We ran DFT-PBE on GeZrO4 [P-4m2] and found that its volume is 11.0 Å^3/atom. In the lab, GeZrO4 (I41/a) shows a volume of 10.41 Å³/atom (diffraction).
We ran DFT-PBE on Sn3Zn3As4 [#111] (pressurized to 1 GPa) and found that its unit-cell edge length a is 6.410 angstrom, its cell length c is 6.336 angstrom, its volumetric mass density is 5.434 g/cm3, its mean distance to the closest neighbouring atom is 2.693 angstrom, its shortest Zn–neighbor distance in the first coordination shell is 2.573 angstrom and its maximum first-shell bond length around zinc is 2.620 angstrom.
When 51R-SiC [#160] is calculated with DFT-r2SCAN, the volume is 10.3 Å^3/atom. In experiments on it, the volume is 10.34 Å³/atom (51-layer polytype, diffraction).
When ordered Cr2Ga0.5Al0.5C [#187] (+1% (0001) biaxial strain, out-of-plane dimension fixed) is calculated with WC, the calculated band gap is 0.00 eV.
When CdZnTe2 [R3m] (-1% biaxial strain in the (0001) plane) is calculated with DFT-PBE, the me* is 0.06 mₑ.
When In2GaSb3 [#156] (+3% biaxial strain parallel to (0001)) is calculated with MACE-MPA-0 (machine-learned potential), the E_strained − E_unstrained is 15.93 meV atom⁻¹ and the ⟨σ∥⟩ (tension positive) is 2.385 GPa.
We ran revTPSS on Mn2PBr [P3m1] and found that its net magnetic moment μ is 0.03 Bohr magnetons per atom.
When ordered Hf0.5Zr0.5O2 [#121] is calculated with DFT (LDA), the volumetric mass density is 8.654 g/cm3, the mean distance to the closest neighbouring atom is 2.057 angstrom, the unit-cell edge length a is 5.013 angstrom and the cell length c is 20.38 angstrom.
We ran SCAN on HfTa2Ge6 [#21] (-2% biaxial strain parallel to (100)) and found that its density of states N(E) averaged over approximately EF ± 0.2 eV is 0.240 states/eV per atom.
When PbRu2TiO6 [#146] is calculated with CHGNet 0.3.0 (machine-learned potential) (remark: without LO-TO splitting), the ω_max(Γ) is 482 1/cm.
When GaVC2 [#186] is calculated with SevenNet-l3i5 (machine-learned potential), the volume is 12.1 Å^3/atom.
When SnPbBr4 [P2/m] is calculated with rVV10, the harmonic average of the effective mass of holes over crystal directions is 0.866 mₑ.
We ran DFT-PBEsol on Cs2NaLaCl6 [P4/mmm] (remark: without LO-TO splitting) and found that its ω_max(Γ) is 282 1/cm.
We ran MACE-MPA-0 (machine-learned potential) on Pb3HfSn2O9 [Cmmm] (remark: without LO-TO splitting) and found that its ω_max(Γ) is 746 1/cm.
When La3C2I [#164] is calculated with DFT-PBE, the volumetric mass density is 6.173 g/cm3, the mean distance to the closest neighbouring atom is 2.790 angstrom, the unit-cell edge length a is 3.953 angstrom, the cell length c is 11.28 angstrom and the average La-site bond length (first coordination sphere) is 2.730 angstrom.
When Ba2CrO3F [P4/nmm] is calculated with PBE+U, the maximum spin magnetic moment on a single atom is 2.900 μ_B.